Zr5Pt3 (P63/mcm): theory against experiment

Band gap
- calculated, DFT-r2SCAN: 0.00 eV
- calculated, DFT-PBE: 0.00 eV
- expt.: 0 eV (a metal, no gap)

Lattice constant c
- calculated, DFT-r2SCAN: 5.371 Å
- expt.: 5.384 Å (hexagonal Mn5Si3-type, 300 K, powder XRD)

Lattice constant a
- calculated, DFT-r2SCAN: 8.273 Å
- expt.: 8.182 Å (hexagonal Mn5Si3-type, 300 K, powder XRD)